{"compound": "Cs₂Ge₃S₈Zn", "space_group": "P2₁/c", "method": "optB88-vdW", "remark": "it relaxed far from the starting structure", "formation enthalpy [eV per atom]": -0.80}
{"compound": "D019 lanthanum trialuminide", "expt.": "formation enthalpy = -176 kJ/mol, or -0.456 eV/atom (powder, direct calorimetry)", "method": "DFT-PBEsol", "formation enthalpy [eV per atom]": -0.44}
{"compound": "corundum-type vanadium sesquioxide", "expt.": "formation enthalpy = -1238 kJ/mol (Al2O3 type)", "method": "r²SCAN+U", "formation enthalpy [eV per atom]": -2.52}
{"compound": "A-type Pr2O3", "space_group": "P-3m1", "expt.": "formation enthalpy = -3.751 eV/atom (powder, 298 K, solution calorimetry)", "method": "rVV10", "formation enthalpy [eV per atom]": -3.49}
{"compound": "D024 HfPd₃", "expt.": "formation enthalpy = -354 kJ/mol", "method": "revPBE", "formation enthalpy [eV per atom]": -0.85}
{"compound": "yttrium tetraboride (YB₄)", "space_group": "P4/mbm", "expt.": "formation enthalpy = -261.7 kJ/mol, or -0.5425 eV/atom (UB4 type, 298 K, reaction calorimetry with Pt)", "method": "B3LYP", "formation enthalpy [eV per atom]": -0.62}
{"compound": "Bi2Fe4O9", "space_group": "Pbam", "method": "DFT-PBEsol", "formation enthalpy [eV per atom]": -1.25}
{"compound": "tetragonal CsAuCl3 perovskite", "space_group": "I4/mmm", "method": "PBE0", "formation enthalpy [eV per atom]": -1.14}